Simulation summary

- KCrSe2 (R-3m): r2SCAN+rVV10 atomic volume 23.1 Å³/atom
- Mg2Ni3P (R-3m): DFT (r2SCAN) atomic volume 12.6 Å³/atom
- CrMoCl6 (R3): DFT (PBE) atomic volume 28.0 Å³/atom
- Th3Zr2Pt5Sn5 (R3m): DFT (r2SCAN) atomic volume 24.4 Å³/atom
- Y6Ni9Zn14 (Fm-3m): DFT (r2SCAN) atomic volume 15.5 Å³/atom
- NaAlTiO4 (P-6): DFT (r2SCAN) atomic volume 9.8 Å³/atom
- TaBO4 (I41/amd): PBE0 atomic volume 8.8 Å³/atom [experiment: volume = 8.82 Å³/atom (diffraction)]
- KCuFe2O4 (C2/m): DFT (r2SCAN) atomic volume 15.9 Å³/atom
- lithium orthogermanate (P-43m): DFT (r2SCAN) atomic volume 9.0 Å³/atom [experiment: Li4GeO4 (Cmcm): volume = 9.60 Å³/atom (diffraction)]
- Tl3TaS4 (I-43m): r2SCAN+rVV10 atomic volume 28.0 Å³/atom [experiment: volume = 28.20 Å³/atom (diffraction)]
- Ba3SiO (Pm-3m): r2SCAN+rVV10 atomic volume 30.4 Å³/atom
- KBaAs (P6_3/mmc): optB86b-vdW atomic volume 32.5 Å³/atom
- schafarzikite-type NiSb2O4: r2SCAN+U atomic volume 15.1 Å³/atom [experiment: volume = 14.79 Å³/atom (diffraction)]
- Cs2HBr (P4/mmm): r2SCAN+rVV10 atomic volume 33.4 Å³/atom
- Ba5Po3F4 (P4/mmm): r2SCAN+rVV10 atomic volume 29.5 Å³/atom
- Cr2MnC (Pnma): DFT (PBE) atomic volume 9.6 Å³/atom
- Ta6SnSb (Pm-3): DFT (PBE) atomic volume 18.7 Å³/atom
- Ag5Fe3Al2S10 (C222): DFT (r2SCAN) atomic volume 21.0 Å³/atom
- LaWO3 (R-3c): DFT (r2SCAN) atomic volume 13.0 Å³/atom
- MnMo2O7 (P312): DFT (r2SCAN) atomic volume 18.5 Å³/atom
- hexagonal gadolinium(III) hydroxide: DFT (PBE) atomic volume 9.3 Å³/atom [experiment: volume = 9.00 Å³/atom (diffraction)]
- VW2CrB6 (Amm2), treated as non-magnetic: DFT (r2SCAN) atomic volume 8.8 Å³/atom
- Mn2ThO6 (P-31m): DFT (r2SCAN) atomic volume 11.8 Å³/atom
- Co3Fe9O16 (P2/m): r2SCAN+U atomic volume 10.6 Å³/atom